[PET-MAD-S 1.6 (machine-learned potential)] Ru₂SiP (No. 123) (remark: without LO-TO splitting): highest phonon wavenumber at q = 0 (without LO–TO splitting) = 446 cm-1
[r²SCAN] GeSi₃ (No. 122), uniaxially strained by +1.5% along [100]: calculated E_g^dir = 0.754 eV
[GGA-PBEsol] Mg3Zn2O5 (R-3m), at 2 GPa: frequency of the lowest Γ-point optical mode (negative values denote imaginary frequencies) = 94.33 cm-1, orientation-averaged phonon thermal conductivity at 300 K = 10.60 W m⁻¹ K⁻¹, phonon thermal conductivity κ_ph in the plane normal to c at 300 K = 12.38 W m⁻¹ K⁻¹, lattice thermal conductivity parallel to c (300 K) = 7.043 W m⁻¹ K⁻¹, lattice thermal conductivity (κ_xx + κ_yy + κ_zz)/3 at 300 K with one isotope per element = 10.90 W m⁻¹ K⁻¹
[PET-OMAD-S (machine-learned potential)] hcp strontium: volume = 52.1 A^3/atom; vs lab value: Sr (Fm-3m): volume = 56.32 Å³/atom (diffraction)